Q: What does r2SCAN give for monoclinic ordered Cd₀.₁₂₅Hg₀.₁₂₅Zn₀.₇₅Te (Cm, No. 8) (+1.5% strain applied along the [010] axis)?
A: The atomic volume is 30.4 Å³/atom.

Q: What does r2SCAN give for orthorhombic Ti₃GeO (Cmcm, No. 63)?
A: The atomic volume is 13.4 Å³/atom.

Task: estimate the PBEsol result for rhombohedral CuAlF₆ (R3̄, No. 148).
Answer: atomic volume 10.8 Å³/atom

Q: What does PBEsol give for ScAgV2O7 (C2)?
A: The atomic volume is 13.5 Å³/atom.

Q: What does r2SCAN give for cupric molybdate-III (+1% isotropic strain within the (001) plane)?
A: The atomic volume is 11.2 Å³/atom.
When unstrained CuMoO4 (P-1) is measured, the volume is 11.13 Å³/atom (diffraction).

Q: What does AM05 give for monoclinic Ga₂F₃ (C2/m, No. 12)?
A: The atomic volume is 14.6 Å³/atom.

Task: estimate the CHGNet 0.3.0 (machine-learned potential) result for tetragonal SrLi₂GeSe₄ (I4̄2m, No. 121) (at 1.5 GPa).
Answer: atomic volume 23.1 Å³/atom

Task: estimate the r2SCAN-L result for inverse perovskite InSc₃N (at 6 GPa).
Answer: atomic volume 16.8 Å³/atom
Measurements on InSc3N (Pm-3m) at ambient pressure find a volume of 17.60 Å³/atom (diffraction).

Task: estimate the PBEsol result for cubic AlPtCoMn (F4̄3m, No. 216) (+0.5% isotropic strain within the (110) plane).
Answer: atomic volume 13.0 Å³/atom

Q: What does GFN1-xTB (tight binding) give for Pd8Al (I4/mmm)?
A: The atomic volume is 15.4 Å³/atom.

Task: estimate the PBEsol result for rhombohedral ordered Mg₀.₂₅Hg₀.₅Zn₀.₂₅Te (R3m, No. 160).
Answer: atomic volume 32.6 Å³/atom

Q: What does PET-OMat-S (machine-learned potential) give for trigonal WTa₂Si₂C₅ (P3m1, No. 156)?
A: The atomic volume is 12.5 Å³/atom.

Q: What does PET-OMat-S+D3(BJ) (machine-learned potential) give for monoclinic LaLi₂SbTe₃S (Pm, No. 6)?
A: The atomic volume is 26.7 Å³/atom.

Q: What does PBEsol give for hexagonal SnNiLa (P6̄2m, No. 189)?
A: The atomic volume is 21.3 Å³/atom.

Task: estimate the r2SCAN result for monoclinic MoLuO₄ (C2/c, No. 15).
Answer: atomic volume 11.8 Å³/atom

Q: What does r2SCAN give for WRu3 (Imm2) (-4.5% uniaxial strain along [001])?
A: The atomic volume is 13.9 Å³/atom.

Task: estimate the MACE-MPA-0 (machine-learned potential) result for rhombohedral ZrAl₂PbO₆ (R32, No. 155).
Answer: atomic volume 10.9 Å³/atom

Task: estimate the MACE-MPA-0 (machine-learned potential) result for CaMgZn2Se4 (Imm2).
Answer: atomic volume 28.7 Å³/atom

Task: estimate the CHGNet 0.3.0 (machine-learned potential) result for orthorhombic Cu₃AgSr₄ (Pmm2, No. 25) (+1% strain applied along the [100] axis).
Answer: atomic volume 29.6 Å³/atom

Q: What does HSE06 give for tetragonal Tl₂SeCl₄Br₂ (I4/mmm, No. 139) (-3% isotropic strain within the (001) plane)?
A: The atomic volume is 28.8 Å³/atom.

Q: What does PBEsol give for Rb4AgH5 (R-3m)?
A: The atomic volume is 20.9 Å³/atom.

Q: What does PBEsol give for M'-lutetium orthotantalate (P2/c, No. 13)?
A: The atomic volume is 11.8 Å³/atom.
When LuTaO4 (P2/c) is measured, the volume is 11.92 Å³/atom (diffraction).

Q: What does GFN1-xTB (tight binding) give for orthorhombic ordered Hf₀.₅Ti₀.₅VN₂ (Pmm2, No. 25) (-1.6% strain applied along the [001] axis)?
A: The atomic volume is 8.6 Å³/atom.

Task: estimate the rSCAN result for cesium sodium scandium chloride double perovskite (Fm3̄m, No. 225) (+2% isotropic strain within the (001) plane).
Answer: atomic volume 29.5 Å³/atom

Task: estimate the PBEsol result for monoclinic ordered ZnS₀.₄Se₀.₂Te₀.₄ (Cm, No. 8).
Answer: atomic volume 23.1 Å³/atom

Task: estimate the AM05 result for NiAuSn (F-43m).
Answer: atomic volume 18.8 Å³/atom

Task: estimate the r2SCAN result for rhombohedral Hg₇Se₅Te₂ (R3m, No. 160) (+1.5% isotropic strain within the (0001) plane).
Answer: atomic volume 31.9 Å³/atom

Q: What does r2SCAN give for Mg2MoInO6 (R3) (+2% biaxial strain in the (0001) plane)?
A: The atomic volume is 11.3 Å³/atom.

Task: estimate the r2SCAN result for rhombohedral BiMgSeS (R3m, No. 160).
Answer: atomic volume 23.0 Å³/atom

Task: estimate the PET-OMAD-S+D3(BJ) (machine-learned potential) result for trigonal GaIn₅Sb₆ (P3m1, No. 156).
Answer: atomic volume 32.4 Å³/atom

Task: estimate the PET-OMAD-S (machine-learned potential) result for monoclinic CuLaMgAsP (Cm, No. 8).
Answer: atomic volume 20.9 Å³/atom

Task: estimate the PBEsol result for monoclinic TlH₃Cu₂S₂O₁₀ (C2/m, No. 12).
Answer: atomic volume 11.0 Å³/atom